Task: estimate the BLYP result for SiP2O7 (Pa-3).
Answer: highest phonon at Γ with LO-TO splitting 1288 cm⁻¹

Task: estimate the r²SCAN result for B6P (R-3m).
Answer: formation energy -0.33 eV/atom
Measurements on B6P (R-3m) find a formation enthalpy of -129.7 kJ/mol (298 K, from white phosphorus; uncertainty up to 25 kcal/mol; assumed Debye temperature used, vapour equilibrium).

Q: What does r2SCAN+rVV10 give for hexagonal PrNi₅ (#191)?
A: The volume is 13.7 Å³/atom.
Measurements on it find a volume of 14.12 Å³/atom (diffraction).

Q: What does rev-vdW-DF2 give for rhombohedral diantimony tritelluride (#166)?
A: The elastic constant C33 is 41.4 GPa, the elastic constant C44 is 28.9 GPa and the elastic constant C66 is 28.4 GPa.

Q: What does r2SCAN+rVV10 give for antifluorite diberyllium boride (#225)?
A: The cohesive energy is 4.64 eV per atom.

Task: estimate the PBE0 result for 1T-titanium(IV) selenide (#164).
Answer: lattice constant a 3.552 Å and lattice constant c 6.699 Å
In the lab, it shows a = 3.536, c = 6.021 Å (powder X-ray diffraction).

Q: What does G0W0@HSE06 give for perovskite caesium calcium chloride (r2SCAN+rVV10 optimized structure)?
A: The theoretical least direct gap is 8.96 eV.

Q: What does PBE+D3 give for orthorhombic EuBiW₂O₉ (#62)?
A: The lattice constant a is 32.651 Å, the lattice constant b is 5.692 Å and the lattice constant c is 3.983 Å.
Measurements on it find a = 32.295, b = 5.652, c = 3.985 Å (293 K, diffraction, on the paper's own axes).

Q: What does LDA give for orthorhombic K₂Hg₃Sn₂S₈ (#41)?
A: The formation energy is -0.55 eV/atom.

Task: estimate the RPBE result for rutile germanium(IV) oxide (#136).
Answer: elastic constant C33 481 GPa, elastic constant C44 122 GPa and elastic constant C66 207 GPa
Experimentally, GeO2 (P42/mnm) has a C33 of 599.4 GPa (single crystal, ultrasonics), a C44 of 161.5 GPa (rutile structure, 298 K) and a C66 of 258.4 GPa (single crystal, ultrasonics).

Task: estimate the optB88-vdW result for CoSb2O6 (P42/mnm).
Answer: formation energy -1.41 eV/atom

Q: What does r2SCAN+D4 give for rock-salt calcium monosulfide?
A: The highest phonon at Γ with LO-TO splitting is 354 cm⁻¹ and the LO phonon at Γ is 354 cm⁻¹.
When it is measured, the zone-centre LO phonon is 342 cm⁻¹.

Task: estimate the LDA result for monoclinic K₂FeGe₃Se₈ (#4).
Answer: lattice constant a 7.262 Å, lattice constant b 11.717 Å, lattice constant c 17.185 Å and cell angle β 96.11 degrees

Task: estimate the MS2 result for Ti2GeC MAX phase (P63/mmc).
Answer: formation energy -0.88 eV/atom

Task: estimate the HSE06 result for monoclinic protonated trititanate (#12).
Answer: lattice constant a 16.290 Å, lattice constant b 3.728 Å, lattice constant c 9.408 Å and cell angle β 99.65 degrees

Task: estimate the HSE06+D3 result for EuVO4 (I41/amd).
Answer: volume 13.6 Å³/atom

Q: What does r2SCAN+rVV10 give for orthorhombic Gd₄GaSbS₉ (#41)?
A: The formation energy is -1.81 eV/atom.

Q: What does BLYP give for Ag2MoO4 (Fd-3m) (remark: the highest of several)?
A: The LO phonon at Γ is 810 cm⁻¹.

Task: estimate the PBE result for tetragonal tungsten tetrachloride oxide (#79).
Answer: formation energy -1.24 eV/atom
Experiment gives WOCl4 (I4) a formation enthalpy of -671.1 kJ/mol (tetragonal, 298 K).

Task: estimate the r2SCAN+D3 result for spinel FeV₂O₄ (remark: D3 may have made this false).
Answer: bulk modulus 210 GPa

Q: What does SCAN give for vuorelainenite (MnV₂O₄)?
A: The magnetic moment is 0.43 μB/atom.
Experimentally, it has a saturation moment per atom of 0.293 μB (spinel).

Q: What does AM05 give for hexagonal Cs₂W₃O₉(TeO₃) (#173)?
A: The lattice constant a is 7.349 Å and the lattice constant c is 12.679 Å.
As measured, Cs2W3O9(TeO3) (P63) has a = 7.328, c = 12.408 Å (296 K, diffraction).

Task: estimate the r2SCANh result for orthorhombic BiMg₂VO₆ (#62).
Answer: theoretical band gap 4.54 eV

Task: estimate the HSE06+D3 result for hexagonal caesium manganese bromide (#194).
Answer: isotropic shear modulus 7.53 GPa, isotropic Young's modulus 19.7 GPa, isotropic Poisson's ratio 0.310, elastic constant C11 32.7 GPa, elastic constant C12 11.2 GPa and elastic constant C13 6.1 GPa

Q: What does r2SCAN with independent particles and G0W0's gap give for gallium mononitride (with r2SCAN cell and atomic positions)?
A: The electronic permittivity is 4.81.
When GaN (P63mc) is measured, the electronic permittivity is 5.4 (wurtzite).

Q: What does r2SCAN with independent particles and HSE06's gap, where absorption reaches 1 per μm give for chalcopyrite magnesium silicon diphosphide (#122) (with r2SCAN cell and atomic positions)?
A: The theoretical optical gap is 2.84 eV.
Experimentally, it has a band gap of 2.03 eV (chalcopyrite, 298 K, pseudodirect, E perpendicular to c, photoconductivity).

Q: What does r2SCAN+rVV10 give for sulvanite copper niobium sulfide (#215)?
A: The cohesive energy is 4.62 eV per atom.

Q: What does r²SCAN give for alamosite (lead(II) metasilicate)?
A: The lattice constant a is 11.235 Å, the lattice constant b is 7.052 Å, the lattice constant c is 13.020 Å and the cell angle β is 119.77 degrees.
As measured, it has a = 11.195, b = 7.037 Å (single crystal, single-crystal X-ray diffraction, on the paper's own axes).

Task: estimate the PBE+D3 result for β-cadmium tellurite (#62).
Answer: lattice constant a 7.447 Å, lattice constant b 14.551 Å and lattice constant c 11.106 Å
In experiments on CdTeO3 (Pnma), a = 7.458, b = 14.522, c = 11.046 Å (293 K, diffraction, on the paper's own axes).

Q: What does r²SCAN give for cubic trieuropium tetrasulfide (#220)?
A: The formation energy is -2.21 eV/atom.

Task: estimate the r2SCAN+D4 result for skutterudite LaRu₄Sb₁₂.
Answer: volume 23.7 Å³/atom

Task: estimate the r²SCAN result for Gd-211 (Gd-211).
Answer: lattice constant a 12.281 Å, lattice constant b 5.721 Å and lattice constant c 7.239 Å
Experimentally, it has a = 12.321, b = 5.724, c = 7.226 Å (diffraction, on the paper's own axes).